Calculated properties

[BLYP] strontium aluminum niobate (C2/m, #12): average volume per atom = 12.5 A^3/atom
[DFT-PBEsol] Sn2NiCuAg4 (Pm, #6), ε_[100] = -1%, uniaxial: average volume per atom = 16.5 A^3/atom
[DFT-PBEsol] Al6Cu2CoAg (P3m1, #156): average volume per atom = 14.9 A^3/atom
[DFT-r2SCAN] dilithium oxide (Pnma, #62), -3% (100) biaxial strain: average volume per atom = 7.2 A^3/atom [experimental value: unstrained Li2O (Fm-3m): volume 8.22 Å³/atom (diffraction)]